YMnTe3 (P2/m) | HSE06+D3 | atomic volume: 30.6 A^3/atom
rhombohedral La₂VAl₃ (R3̄m) | DFT (r2SCAN) | atomic volume: 22.5 A^3/atom
monoclinic molybdenum(II) oxide (P2₁/m) | DFT (r2SCAN) | atomic volume: 12.2 A^3/atom
AlNbMoO7 (C2/m) | r2SCAN+rVV10 | atomic volume: 12.9 A^3/atom
YAuRu2O6 (Cm) | DFT (r2SCAN) | atomic volume: 12.8 A^3/atom
Fe8Co2Al9Si (P4/m) | DFT (r2SCAN) | atomic volume: 12.1 A^3/atom
trigonal Zn₂NiO₃ (P3̄m1) | hybrid DFT (HSE06) | atomic volume: 9.6 A^3/atom
pyrochlore terbium ruthenate | r2SCAN+U | atomic volume: 12.0 A^3/atom
monoclinic IrO(NO₃)₂ (C2/c) | r2SCAN+rVV10 | atomic volume: 11.4 A^3/atom
TlSe-type InGaTe₂ | r2SCAN+rVV10 | atomic volume: 29.8 A^3/atom
InSnSiN3 (P3m1) | r2SCAN+rVV10 | atomic volume: 13.8 A^3/atom
tetragonal VCrC (P4/nmm) | DFT (r2SCAN) | atomic volume: 10.3 A^3/atom
cubic potassium chlorate(V) (I4̄3m) | DFT (r2SCAN) | atomic volume: 17.0 A^3/atom [expt.: KClO3 (P21/m): volume = 17.05 Å³/atom (diffraction)]
rhombohedral HgIn₂Te₄ (R3̄m) | optB86b-vdW | atomic volume: 35.5 A^3/atom [expt.: HgIn2Te4 (I-4): volume = 33.81 Å³/atom (diffraction)]
hexagonal Cr₃Fe₃Ga₂B (P6̄2m) | DFT (r2SCAN) | atomic volume: 12.0 A^3/atom
monoclinic ZnNi₂ZrO₅ (Pc) | r2SCAN+U | atomic volume: 10.6 A^3/atom